With PBEsol, we obtain for Al1 La3 Mn1 S7 (No. 173) (spins ferromagnetic) a mean atomic volume of 22.0 Å3/atom.
Calculations on In1 Nb15 (No. 221) with PBEsol yield a mean atomic volume of 17.7 Å3/atom.
With PBEsol, we obtain for wurtzite-derived β-copper(I) gallium oxide (-1.6% biaxial strain in the (010) plane) a mean atomic volume of 11.5 Å3/atom. In the lab, unstrained CuGaO2 (Pna21) shows a volume of 11.90 Å³/atom (293 K, diffraction).
Calculations on Co2 Ni3 Pt5 (No. 12) (+0.8% biaxial strain in the (001) plane) with EAM (force field) yield a mean atomic volume of 12.8 Å3/atom.
Calculations on I6 In2 Sn1 (No. 146) with SCAN+rVV10 yield a mean atomic volume of 43.0 Å3/atom.
With r2SCAN, we obtain for Co4 Ni4 Pt1 (No. 139) a mean atomic volume of 11.2 Å3/atom.
Calculations on Mg3 S4 Se1 Sr3 Te1 (No. 5) with BEEF-vdW yield a mean atomic volume of 25.1 Å3/atom.
Calculations on lead(II) zirconate (No. 38) (+1.5% uniaxial strain along [001]) with CHGNet 0.3.0+D3(BJ) (machine-learned potential) yield a mean atomic volume of 15.1 Å3/atom. Experimentally, unstrained PbZrO3 (Amm2) has a volume of 14.36 Å³/atom (diffraction).
Calculations on Hg3 Se2 Sn3 Te4 (No. 12) (C2/m order with 50% unlike pairs) with PET-OMAD-S (machine-learned potential) yield a mean atomic volume of 27.4 Å3/atom.
With r2SCAN, we obtain for Al1 Mo4 Ti1 (No. 12) (-1.5% uniaxial strain along [001]) a mean atomic volume of 15.5 Å3/atom.
With r2SCAN, we obtain for BaSrSn4 (P2/m) a mean atomic volume of 34.5 Å3/atom.
Calculations on A15 Ta3Au (Pm-3n) (+2.4% uniaxial strain along [110]) with CHGNet 0.3.0 (machine-learned potential) yield a mean atomic volume of 18.1 Å3/atom. Measurements on unstrained Ta3Au (Pm-3n) find a volume of 17.78 Å³/atom (diffraction).
Calculations on Au1 Ni4 Ru1 Si6 (No. 25) with HISS+SOC yield a mean atomic volume of 12.2 Å3/atom.
With r2SCAN, we obtain for Cu1 F6 In1 Rb1 (No. 149) a mean atomic volume of 17.6 Å3/atom.
Calculations on rock-salt ScN (Fm-3m) (+1.5% biaxial strain in the (110) plane) with r2SCAN yield a mean atomic volume of 11.6 Å3/atom. In experiments on unstrained ScN (Fm-3m), the volume is 10.94 Å³/atom (diffraction).
Calculations on Ge1 Li2 Te3 (No. 1) with MACE-MPA-0 (machine-learned potential) yield a mean atomic volume of 29.5 Å3/atom.
With HSE06, we obtain for NiAl7 (I4/mmm) a mean atomic volume of 15.1 Å3/atom.
Calculations on Ag1 Mo1 (No. 166) with LDA yield a mean atomic volume of 15.4 Å3/atom.
With r2SCAN, we obtain for Au1 Mg4 Pt1 Rh2 (No. 166) (-1% biaxial strain in the (0001) plane) a mean atomic volume of 15.1 Å3/atom.
With MACE-MPA-0 (machine-learned potential), we obtain for Ti7Bi (I4/mmm) (-1.5% biaxial strain in the (110) plane) a mean atomic volume of 17.6 Å3/atom.
Calculations on Mg2 Si1 Te4 (No. 121) with PBEsol yield a mean atomic volume of 33.4 Å3/atom.
With PBEsol, we obtain for Ba2 In1 Te4 (No. 11) (+2% biaxial strain in the (001) plane) a mean atomic volume of 37.4 Å3/atom.
Calculations on cadmium metatitanate (No. 33) (-2.25% biaxial strain in the (010) plane) with r2SCAN+rVV10 yield a mean atomic volume of 10.7 Å3/atom. As measured, unstrained CdTiO3 (Pna21) has a volume of 11.03 Å³/atom (diffraction).
Calculations on B3 Ga1 P2 Sb2 (No. 38) with HISS yield a mean atomic volume of 16.5 Å3/atom.
With MACE-MPA-0 (machine-learned potential), we obtain for gamma-iron disilicide (+0.5% biaxial strain in the (111) plane) a mean atomic volume of 13.2 Å3/atom. In the lab, unstrained FeSi2 (P4/mmm) shows a volume of 12.47 Å³/atom (diffraction).
Calculations on Co1 Hf1 Ru1 Zr1 (No. 216) with r2SCAN yield a mean atomic volume of 16.8 Å3/atom.
With r2SCAN+D3(BJ)-ATM, we obtain for C₅H₄N₂O₂ (No. 11) a mean atomic volume of 9.6 Å3/atom. Experiment gives C5H4N2O2 (P21/m) a volume of 10.17 Å³/atom (293 K, diffraction).
With r2SCAN, we obtain for Ag1 La4 Ni8 Pd1 Sb6 (No. 121) a mean atomic volume of 19.6 Å3/atom.
Calculations on orthorhombic dibismuth triselenide (-1.5% uniaxial strain along [010]) with PET-OMat-S (machine-learned potential) yield a mean atomic volume of 30.2 Å3/atom. Experimentally, unstrained Bi2Se3 (Pnma) has a volume of 28.11 Å³/atom (diffraction).
Calculations on C₄H₈N₁₀O₈ (No. 2) (-0.8% biaxial strain in the (010) plane) with r2SCAN+rVV10 yield a mean atomic volume of 9.2 Å3/atom. When unstrained C4H8N10O8 (P-1) is measured, the volume is 9.79 Å³/atom (296 K, diffraction).
Calculations on Ca1 In1 Si1 (No. 194) (at 2 GPa) with MACE-MPA-0 (machine-learned potential) yield a mean atomic volume of 23.2 Å3/atom.
With r2SCAN, we obtain for Hf3 N5 Zr2 (No. 12) a mean atomic volume of 11.7 Å3/atom.